Q: What does a hybrid's calculation of manganese's light (HSE06 ΔSCF on r2SCAN+U's structure, scaled to measurement) give for ordered Cd0.5Zn0.5F2 (space group I41/a)?
A: The energy of Mn²⁺'s emission is 2.19 eV.

Task: estimate the a hybrid's calculation of manganese's light (HSE06 ΔSCF on r2SCAN+U's structure, scaled to measurement) result for AuCdMgI5 (space group C2/m) (ion: Mn2+).
Answer: energy of Mn²⁺'s emission 1.79 eV